{"formula": "cubic Ir2Hg2O7", "sg": "Fd-3m", "xc": "DFT-r2SCAN", "remark": "the magnetic order is undecided", "maximum on-site magnetic moment [μ_B]": 0.22, "magnetic polarization J [T]": 0.10, "absolute value of the spin polarization at E_F [%]": 4, "energy of the lowest non-ferromagnetic order relative to the ferromagnetic state [meV per magnetic atom]": -1}
{"formula": "monoclinic Rh2MnTe4", "sg": "C2/m", "xc": "r2SCAN+rVV10", "maximum on-site magnetic moment [μ_B]": 3.87, "magnetic polarization J [T]": 0.00, "absolute value of the spin polarization at E_F [%]": 0.00, "energy of the lowest non-ferromagnetic order relative to the ferromagnetic state [meV per magnetic atom]": -4}
{"formula": "Ca3Ni4Cr(SO4)8", "sg": "P-1", "xc": "r2SCAN+U", "remark": "the magnetic order is undecided", "maximum on-site magnetic moment [μ_B]": 3.26, "magnetic polarization J [T]": 0.08, "energy of the lowest non-ferromagnetic order relative to the ferromagnetic state [meV per magnetic atom]": -2}
{"formula": "beta-CrAsO4", "xc": "r2SCAN+rVV10", "maximum on-site magnetic moment [μ_B]": 2.37, "magnetic polarization J [T]": 0.00, "energy of the lowest non-ferromagnetic order relative to the ferromagnetic state [meV per magnetic atom]": -2}
{"formula": "monoclinic CrCuP2S6", "sg": "P21/c", "xc": "r2SCAN+rVV10", "remark": "the magnetic order is undecided", "maximum on-site magnetic moment [μ_B]": 2.76, "magnetic polarization J [T]": 0.00, "energy of the lowest non-ferromagnetic order relative to the ferromagnetic state [meV per magnetic atom]": 0.0}
{"formula": "orthorhombic Mo3Cr2O12", "xc": "r2SCAN+U", "maximum on-site magnetic moment [μ_B]": 2.36, "magnetic polarization J [T]": 0.00, "energy of the lowest non-ferromagnetic order relative to the ferromagnetic state [meV per magnetic atom]": -9}
{"formula": "orthorhombic GaY3O", "sg": "Pnma", "xc": "DFT-r2SCAN", "maximum on-site magnetic moment [μ_B]": 0.20, "magnetic polarization J [T]": 0.22, "absolute value of the spin polarization at E_F [%]": 66}
{"formula": "orthorhombic Al2Tc", "sg": "Immm", "xc": "DFT-r2SCAN", "maximum on-site magnetic moment [μ_B]": 0.45, "magnetic polarization J [T]": 0.19, "absolute value of the spin polarization at E_F [%]": 31, "energy of the lowest non-ferromagnetic order relative to the ferromagnetic state [meV per magnetic atom]": 10}
{"formula": "TmCu4Al7O16", "sg": "P2/m", "xc": "r2SCAN+U", "remark": "4f moments left out", "maximum on-site magnetic moment [μ_B]": 0.74, "magnetic polarization J [T]": 0.00, "energy of the lowest non-ferromagnetic order relative to the ferromagnetic state [meV per magnetic atom]": -3}
{"formula": "tetragonal Ni4LaAs2", "sg": "P42/mnm", "xc": "DFT-r2SCAN", "remark": "the magnetic order is undecided", "maximum on-site magnetic moment [μ_B]": 0.14, "magnetic polarization J [T]": 0.06, "absolute value of the spin polarization at E_F [%]": 7, "energy of the lowest non-ferromagnetic order relative to the ferromagnetic state [meV per magnetic atom]": 1}
{"formula": "rhombohedral Sn2Co3", "sg": "R-3m", "xc": "DFT-r2SCAN", "remark": "the magnetic order is undecided", "maximum on-site magnetic moment [μ_B]": 1.61, "magnetic polarization J [T]": 0.68, "absolute value of the spin polarization at E_F [%]": 25, "energy of the lowest non-ferromagnetic order relative to the ferromagnetic state [meV per magnetic atom]": 2}
{"formula": "triclinic Cr8InCu7O32", "sg": "P-1", "xc": "r2SCAN+U", "remark": "the magnetic order is undecided", "maximum on-site magnetic moment [μ_B]": 0.73, "magnetic polarization J [T]": 0.08, "absolute value of the spin polarization at E_F [%]": 86, "energy of the lowest non-ferromagnetic order relative to the ferromagnetic state [meV per magnetic atom]": -1}
{"formula": "tetragonal SnNi15Fe4", "sg": "P4/mmm", "xc": "DFT-r2SCAN", "remark": "the magnetic order is undecided", "maximum on-site magnetic moment [μ_B]": 3.21, "magnetic polarization J [T]": 1.16, "absolute value of the spin polarization at E_F [%]": 49, "energy of the lowest non-ferromagnetic order relative to the ferromagnetic state [meV per magnetic atom]": 2}
{"formula": "Cu16CoGa15Se24S8", "sg": "P1", "xc": "DFT-r2SCAN", "maximum on-site magnetic moment [μ_B]": 2.21, "magnetic polarization J [T]": 0.02, "absolute value of the spin polarization at E_F [%]": 53, "energy of the lowest non-ferromagnetic order relative to the ferromagnetic state [meV per magnetic atom]": 5}
{"formula": "Fe5B2P", "sg": "I4/mcm", "measured": "ordered moment 1.73 μB (tetragonal, for Fe, magnetization), net moment 1.07 μB/atom (with about 12% of the phosphorus replaced by boron, at 2 K, by magnetometry, on a single crystal)", "xc": "DFT-r2SCAN", "maximum on-site magnetic moment [μ_B]": 2.57, "magnetic polarization J [T]": 1.67, "absolute value of the spin polarization at E_F [%]": 50, "energy of the lowest non-ferromagnetic order relative to the ferromagnetic state [meV per magnetic atom]": 14}
{"formula": "rhombohedral Co2FeSc", "sg": "R-3m", "xc": "DFT-r2SCAN", "maximum on-site magnetic moment [μ_B]": 2.80, "magnetic polarization J [T]": 1.05, "absolute value of the spin polarization at E_F [%]": 55, "energy of the lowest non-ferromagnetic order relative to the ferromagnetic state [meV per magnetic atom]": 144}
{"formula": "trigonal GaCo3Fe2", "sg": "P-3m1", "xc": "DFT-PBEsol", "maximum on-site magnetic moment [μ_B]": 2.77, "magnetic polarization J [T]": 1.68, "absolute value of the spin polarization at E_F [%]": 11, "energy of the lowest non-ferromagnetic order relative to the ferromagnetic state [meV per magnetic atom]": 85}
{"formula": "tetragonal AlInMnSe4", "sg": "I-4", "xc": "HSEsol", "maximum on-site magnetic moment [μ_B]": 4.38, "magnetic polarization J [T]": 0.00, "energy of the lowest non-ferromagnetic order relative to the ferromagnetic state [meV per magnetic atom]": -4}
{"formula": "tetragonal Ta7AuBa8O16N8", "sg": "P4mm", "xc": "DFT-r2SCAN", "maximum on-site magnetic moment [μ_B]": 0.66, "magnetic polarization J [T]": 0.00, "energy of the lowest non-ferromagnetic order relative to the ferromagnetic state [meV per magnetic atom]": -50}
{"formula": "NaGdHgF6", "sg": "P3", "xc": "DFT-r2SCAN", "remark": "the magnetic order is undecided", "maximum on-site magnetic moment [μ_B]": 6.88, "magnetic polarization J [T]": 0.72, "energy of the lowest non-ferromagnetic order relative to the ferromagnetic state [meV per magnetic atom]": 0.0}
{"formula": "monoclinic V5Se8", "sg": "C2/m", "xc": "r2SCAN+rVV10", "maximum on-site magnetic moment [μ_B]": 1.86, "magnetic polarization J [T]": 0.41, "absolute value of the spin polarization at E_F [%]": 100, "energy of the lowest non-ferromagnetic order relative to the ferromagnetic state [meV per magnetic atom]": 12}
{"formula": "VSe7F48", "sg": "R-3", "xc": "HSE06+D3", "remark": "the magnetic order is undecided", "maximum on-site magnetic moment [μ_B]": 0.18, "magnetic polarization J [T]": 0.01}
{"formula": "hexagonal Ti2Zr", "sg": "P6/mmm", "xc": "DFT-r2SCAN", "maximum on-site magnetic moment [μ_B]": 0.77, "magnetic polarization J [T]": 0.00, "absolute value of the spin polarization at E_F [%]": 0.00, "energy of the lowest non-ferromagnetic order relative to the ferromagnetic state [meV per magnetic atom]": -16}
{"formula": "trigonal Ir2LiO6", "sg": "P321", "xc": "DFT-r2SCAN", "remark": "the magnetic order is undecided", "maximum on-site magnetic moment [μ_B]": 0.26, "magnetic polarization J [T]": 0.00, "absolute value of the spin polarization at E_F [%]": 1, "energy of the lowest non-ferromagnetic order relative to the ferromagnetic state [meV per magnetic atom]": -2}